DFT results

Mg3 S5 Se2 Zn4 [R3m, #160] was studied in r²SCAN, where its electron effective mass equals 0.21 m₀. Within r²SCAN, Al1 N3 Nb4 [P6_3/mmc, #194] is found to have an average volume per atom of 12 Å³/atom. Be1 Cu3 O4 [P-43m, #215] was studied in PBEsol (remark: doubtful: the cell is unstable against strain in DFT), where its longitudinal acoustic velocity (polycrystalline average) equals 6.223 km/s, its transverse elastic wave velocity in the polycrystal equals 2.486 km/s and its θ_D^el equals 392.1 K. Within r2SCAN+D3(BJ), C14H12O8S4 [P-1, #2] (remark: doubtful) is found to have an electron effective mass of 3.22 m₀. Within PBEsol, ordered ZnS0.5Te0.5 [R3m, #160] is found to have an E_f of -0.5 eV/atom. CsCl-type iron monosilicide (+1.5% biaxial strain parallel to (111)) was studied in r²SCAN (remark: doubtful: the k-mesh, or the interpolation on it, may be too coarse), where its D(E) averaged from about 0.2 eV below to about 0.2 eV above E_F equals 0.262 states/eV per atom and its average v_F equals 1.474 10⁵ m/s. Within TASK, Ag1 Cs1 P1 Rb1 [P2_1/m, #11] is found to have a harmonic average of the effective mass of holes over crystal directions of 1.975 m₀. Fe3 Pt4 Si1 [I4/mmm, #139] was studied in HSE06, where its magnetization M equals 1.4 μB/atom. Within HSE06+D3, carbon dioxide-III (under 2 GPa pressure) is found to have an electron effective mass of 0.71 m₀. Experimentally, Pd1 Sn3 Sr1 (I4mm) has a volume of 25.77 Å³/atom (diffraction). Pd1 Sn3 Sr1 [I4mm, #107] was studied in PET-OMat-S (machine-learned potential), where its average volume per atom equals 27 Å³/atom. H4 Pb1 [C2/c, #15] was studied in HSE06+D3, where its length of lattice vector a equals 9.205 Å, its unit-cell edge length b equals 4.675 Å, its lattice constant c equals 9.072 Å, its mass per unit volume equals 4.139 g/cm^3, its average distance from each atom to its closest neighbor equals 1.750 Å and its conventional unit cell angle β equals 119.7 °. Within rVV10, As1 Sb2 Te4 [R-3m, #166] is found to have an elastic stiffness c33 of 46.72 GPa, an elastic stiffness c44 of 11.85 GPa and a Poisson's ratio (Voigt–Reuss–Hill average) of 0.421. Co1 Mo1 Ru1 [Amm2, #38] (-1% biaxial strain parallel to (001)) was studied in r²SCAN, where its D(E) averaged from about 0.2 eV below to about 0.2 eV above E_F equals 0.880 states/eV per atom, its elastic strain energy equals 4.506 meV atom⁻¹ and its mean biaxial stress (tension positive) equals -5.636 GPa. Within HSE06, Bi1 K2 O6 Ru1 [Fm-3m, #225] (at the lattice parameters of K2NbRuO6) is found to have a magnetization M of 0.3 μB/atom. Hf1 S2 Se4 Zr2 [P3m1, #156] (-1.5% biaxial strain parallel to (0001)) was studied in HLE17, where its calculated minimum vertical band gap equals 1.036 eV. Within PBEsol, Bi3 Fe2 O9 Sc1 [C2/m, #12] is found to have an average volume per atom of 12 Å³/atom.